ZnSnSbBi (space group R3m) | DFT-HSE06 | calculated VBM–CBM gap: 0.00 eV
BaPb3S4 (space group No. 65) | MN15 | calculated VBM–CBM gap: 2.71 eV
Nb2Pt (space group No. 140), at 6 GPa | DFT-PBEsol | calculated VBM–CBM gap: 0.00 eV; vs measured: Nb2Pt (P42/mnm) at ambient pressure: band gap 0 eV (a metal, no gap)
YHfB4 (space group No. 191), m/n superlattice, m = 1, n = 1 | DFT-HSE06 | calculated VBM–CBM gap: 0.00 eV
Pb2ZnO2I2 (space group C2/m) | M06-SX | calculated VBM–CBM gap: 3.36 eV
wurtzite CdS, +2% uniaxial strain parallel to [0001] | DFT-HSE06 | calculated VBM–CBM gap: 2.15 eV; vs measured: unstrained CdS (P63mc): band gap 2.5 eV (298 K)
AuHSe (space group No. 39) | TASK | calculated VBM–CBM gap: 1.98 eV
Ge5Si3 (space group No. 8) | DFT-HSE06 | calculated VBM–CBM gap: 1.07 eV
CaAs2O6 (space group No. 12) | DFT-HSE06 | calculated VBM–CBM gap: 5.12 eV
PbAs2Te4 (space group No. 166), in the GeAs2Te4 lattice | r2SCAN+rVV10 | calculated VBM–CBM gap: 0.30 eV
ZrTaAlC (space group No. 8) | TASK | calculated VBM–CBM gap: 0.00 eV
YNiGe2 (space group R-3m) | DFT-HSE06 | calculated VBM–CBM gap: 0.00 eV
kesterite-type Cu2ZnGeS4, +2% (100) biaxial strain | DFT-HSE06 | calculated VBM–CBM gap: 1.93 eV; vs measured: unstrained Cu2ZnGeS4 (I-4): band gap 2.07 eV (300 K, optical transmission)
tetragonal WO3 (space group No. 129) | DFT-HSE06 | calculated VBM–CBM gap: 1.76 eV; vs measured: WO3 (P21/c): band gap 2.6 eV (bulk)
Cs2SeF2Br3Cl (space group No. 42) | DFT-r2SCAN | calculated VBM–CBM gap: 2.29 eV
TaFePtPd (space group No. 119), -1% (001) biaxial strain | DFT-PBEsol | calculated VBM–CBM gap: 0.00 eV
Al5N3P2 (space group No. 166) | DFT-HSE06 | calculated VBM–CBM gap: 0.00 eV
SnHf4O9 (space group No. 5) | optB86b-vdW | calculated VBM–CBM gap: 3.55 eV
Ba2CaAl2As4 (space group No. 12) | DFT-HSE06 | calculated VBM–CBM gap: 0.89 eV
D1a WNi4, -2.4% uniaxial strain parallel to [110] | MS-PBEl | calculated VBM–CBM gap: 0.00 eV
stannite-type Cu2ZnSiTe4, at 6 GPa | evGW0@r2SCAN | calculated VBM–CBM gap: 1.05 eV; vs measured: Cu2ZnSiTe4 (tetragonal, I-42m) at ambient pressure: band gap 1.47 eV
In2S3 (space group No. 167), +1% (10-10) biaxial strain | DFT-PBEsol | calculated VBM–CBM gap: 0.35 eV; vs measured: unstrained In2S3 (β, I41/amd): band gap 2.0 eV
TlInCd2F4Cl2 (space group No. 107), at 2 GPa | evGW0@PBEsol | calculated VBM–CBM gap: 3.48 eV
AgBSe2 (space group No. 9), at 4 GPa | GW (G₀W₀@r2SCAN) | calculated VBM–CBM gap: 1.37 eV
BaAuZnGe2 (space group No. 107) | DFT-r2SCAN | calculated VBM–CBM gap: 0.00 eV
InAsO4 (space group No. 141) | DFT-r2SCAN | calculated VBM–CBM gap: 2.69 eV
ZnInAsSe (space group No. 160), -0.5% (0001) biaxial strain | DFT-PBEsol (remark: doubtful: the gap is so narrow that the bands may be crossed or inverted) | calculated VBM–CBM gap: 0.04 eV
chalcopyrite CuAlSe2 (space group I-42d), +2% biaxial strain in the (100) plane, other dimensions held | DFT-r2SCAN | calculated VBM–CBM gap: 1.30 eV; vs measured: unstrained CuAlSe2 (chalcopyrite, I-42d): band gap 2.67 eV
FeNiCo2Ge8 (space group No. 71) | DFT (LDA) | calculated VBM–CBM gap: 0.00 eV
CaCu2GaGe (space group No. 107) | DFT-HSE06 | calculated VBM–CBM gap: 0.00 eV
AgCNS (space group R3m), +1.5% uniaxial strain along [1-100] | DFT (LDA) | calculated VBM–CBM gap: 2.00 eV; vs measured: AgCNS (C2/c): band gap 3.4 eV (powder, nanostructure, diffuse reflectance)
Mg3Pb3Se5Te (space group No. 156) | DFT-HSE06 | calculated VBM–CBM gap: 1.48 eV